First-principles data

ordered PbTe0.5S0.5 (space group P4/mmm) by DFT-PBE (remark: doubtful: the cell and its end members may not have kept one structure) => mixing energy relative to PbTe and PbS in the Fm-3m structure 81.92 meV/atom
WMoS2Se2 (space group Pm), Sb on the Se site (site 1 of 4), 1 out of 8 by MACE-MPA-0+D3(BJ) (machine-learned potential) => energy of substitution 1.50 eV
LiSrN (space group P42/mmc), neutral N vacancy, 24-atom cell by DFT-PBE => mean radial shift ⟨Δr⟩ of the defect's first neighbours (negative if inward) 0.120 Å, maximum host-atom displacement 0.130 Å
Li6VBr2Cl6 (space group Fm-3m) by DFT-PBE (remark: doubtful: it includes the strain energy of another functional's geometry) => mixing energy relative to Li6VCl8 and Li6VBr8 in the Fm-3m structure 13.54 meV/atom
Ge3Si4 (space group R3m) by DFT-PBEsol => lattice parameter along the a axis 3.911 Å, lattice parameter c 67.00 Å
BaSr (space group Cmmm), (010) surface, 13.4 Å film by revPBE+D3(BJ) (remark: doubtful: it includes the strain energy of another functional's geometry) => E_surf 0.46 J m⁻²
GaAl3N4 (space group P-43m) by DFT-HSE06 => calculated largest eigenvalue gap in the neighborhood of the Fermi level 4.638 eV, calculated gap between the highest occupied and lowest unoccupied levels 4.638 eV [measured: Al0.75Ga0.25N (alloy, wurtzite, P63mc): band gap = 5.25 eV (film, 300 K, deep-UV photoluminescence)]
ordered Ge0.1Si0.9 (space group R3m) by HSE06@PBE => calculated largest eigenvalue gap in the neighborhood of the Fermi level 1.123 eV, calculated gap between the highest occupied and lowest unoccupied levels 1.123 eV
Co2NiSi6 (space group I4/mmm), Pt on the Ni site, 1 out of 5 by DFT-r2SCAN => near-Fermi-level density of states (DOS, window half-width ≈ 0.4 eV) 0.219 states/eV per atom
Au3Ag2 (space group Immm), (001) face, 21.5 Å thick by DFT-PBE => work function Φ 4.01 eV
antifluorite dirhodium phosphide, neutral P-site vacancy, 24-atom cell, Rh-rich growth conditions by PET-MAD-S 1.6 (machine-learned potential) => formation enthalpy 2.71 eV
ordered Al0.25Ga0.75As (space group Pm-3m), neutral Ga-site vacancy, 32 atoms per supercell, pure elements as reference by DFT-PBE => formation enthalpy 1.06 eV